Simulation summary

When K2Ni4TeSe3 in Amm2 is calculated with SevenNet-0 (machine-learned potential) (remark: doubtful: it relaxed to a cell whose proportions differ from the given one's by over 8%), the G_H is 9.17 GPa, the aggregate Young's modulus Y (VRH) is 24.63 GPa, the highest Γ-point phonon frequency of the simulation cell is 289.1 cm⁻¹, the ν_H is 0.343, the longitudinal sound speed in the polycrystalline material is 2.759 km/s and the transverse wave speed c_T in a polycrystalline solid is 1.349 km/s.

When monoclinic Rb₂CaZn₂Se₂S₂ in Cm is calculated with SevenNet-0 (machine-learned potential), the G_H is 12.12 GPa, the aggregate Young's modulus Y (VRH) is 31.20 GPa, the highest Γ-point phonon frequency of the simulation cell is 280.8 cm⁻¹, the ΔH_mix relative to Rb₂CaZn₂Se₄ (C2/m) and Rb₂CaZn₂S₄ (C2/m) is 3.176 meV/atom, the ν_H is 0.287 and the longitudinal sound speed in the polycrystalline material is 3.280 km/s.

When monoclinic Ta₆Ru₅Rh in C2/m is calculated with PET-OMAD-S (machine-learned potential), the G_H is 97.06 GPa, the aggregate Young's modulus Y (VRH) is 258.6 GPa, the ν_H is 0.332, the longitudinal sound speed in the polycrystalline material is 5.053 km/s, the transverse wave speed c_T in a polycrystalline solid is 2.532 km/s and the Debye temperature Θ_D from the average sound velocity is 339.3 K.

When Sc3Hf2NbN6 in C2/m is calculated with SevenNet-l3i5 (machine-learned potential), the G_H is 132.6 GPa, the aggregate Young's modulus Y (VRH) is 336.1 GPa, the ν_H is 0.268, the longitudinal sound speed in the polycrystalline material is 7.178 km/s, the transverse wave speed c_T in a polycrystalline solid is 4.044 km/s and the Debye temperature Θ_D from the average sound velocity is 594.9 K.

We ran PET-OMat-S (machine-learned potential) on trigonal V₄Cr₂Mn₃ in P3̄m1 and found that its G_H is 98.77 GPa, its aggregate Young's modulus Y (VRH) is 256.4 GPa, its C11 is 335.8 GPa, its C12 is 140.6 GPa, its C13 is 158.8 GPa and its C33 is 317.3 GPa.

We ran PET-OMAD-S (machine-learned potential) on ZrSe2 in Fd-3m and found that its G_H is 23.92 GPa, its aggregate Young's modulus Y (VRH) is 59.19 GPa, its C11 is 61.16 GPa, its C12 is 25.72 GPa, its C44 is 29.24 GPa and its ν_H is 0.237.

When monoclinic Ca₄CdAu₃Zn₈ in Cm is calculated with MACE-MPA-0 (machine-learned potential), the G_H is 23.33 GPa, the aggregate Young's modulus Y (VRH) is 60.94 GPa, the highest Γ-point phonon frequency of the simulation cell is 177.6 cm⁻¹, the ΔH_mix relative to CaAuZn₂ (Cmcm) and CaCdZn₂ (Cmcm) is 5.166 meV/atom, the ν_H is 0.306 and the longitudinal sound speed in the polycrystalline material is 3.435 km/s.

When monoclinic Nb₂Mo₃ in C2/m is calculated with PET-OMat-S (machine-learned potential), the G_H is 72.22 GPa, the aggregate Young's modulus Y (VRH) is 195.2 GPa, the ν_H is 0.351, the longitudinal sound speed in the polycrystalline material is 5.783 km/s, the transverse wave speed c_T in a polycrystalline solid is 2.769 km/s and the Debye temperature Θ_D from the average sound velocity is 362.7 K. Experimentally, Nb0.4Mo0.6 (alloy, bcc, Im-3m) has a Debye temperature of 429.4 K (calorimetric).

We ran PET-MAD-S 1.6 (machine-learned potential) on tetragonal AgHg₂InS₄ in I4̄2m and found that its G_H is 11.25 GPa, its aggregate Young's modulus Y (VRH) is 31.56 GPa, its C11 is 62.23 GPa, its C12 is 52.20 GPa, its C13 is 50.15 GPa and its C33 is 60.25 GPa.

When monoclinic Ta₂MoGe₂Si₄ in C2 is calculated with MACE-MPA-0 (machine-learned potential), the G_H is 140.3 GPa, the aggregate Young's modulus Y (VRH) is 349.6 GPa, the ν_H is 0.246, the longitudinal sound speed in the polycrystalline material is 6.799 km/s, the transverse wave speed c_T in a polycrystalline solid is 3.945 km/s and the Debye temperature Θ_D from the average sound velocity is 532.8 K.

We ran HSE06 on InGaAl4P6 in P1 and found that its G_H is 49.15 GPa, its aggregate Young's modulus Y (VRH) is 124.0 GPa, its ΔH_mix relative to InAl₂P₃ (Cc) and GaAl₂P₃ (Cc) is 4.793 meV/atom, its ν_H is 0.261, its Vickers hardness predicted by an empirical model is 7.422 GPa and its longitudinal sound speed in the polycrystalline material is 6.982 km/s.

When monoclinic strontium carbonate (SrCO₃) in P2₁/m is calculated with SevenNet-l3i5 (machine-learned potential), the G_H is 23.59 GPa, the aggregate Young's modulus Y (VRH) is 62.07 GPa, the ν_H is 0.316, the longitudinal sound speed in the polycrystalline material is 4.996 km/s, the transverse wave speed c_T in a polycrystalline solid is 2.592 km/s and the Debye temperature Θ_D from the average sound velocity is 358.7 K. Measurements on SrCO3 (Pnma) find a longitudinal speed of sound of 5.3 km/s (isotropic average from Brillouin elastic constants) and a transverse speed of sound of 2.8 km/s (isotropic average from Brillouin elastic constants). Measurements on SrCO3 (strontianite (aragonite type), Pnma) find a shear modulus of 32 GPa (single crystal, 298 K, aggregate from single-crystal stiffnesses, Brillouin spectroscopy).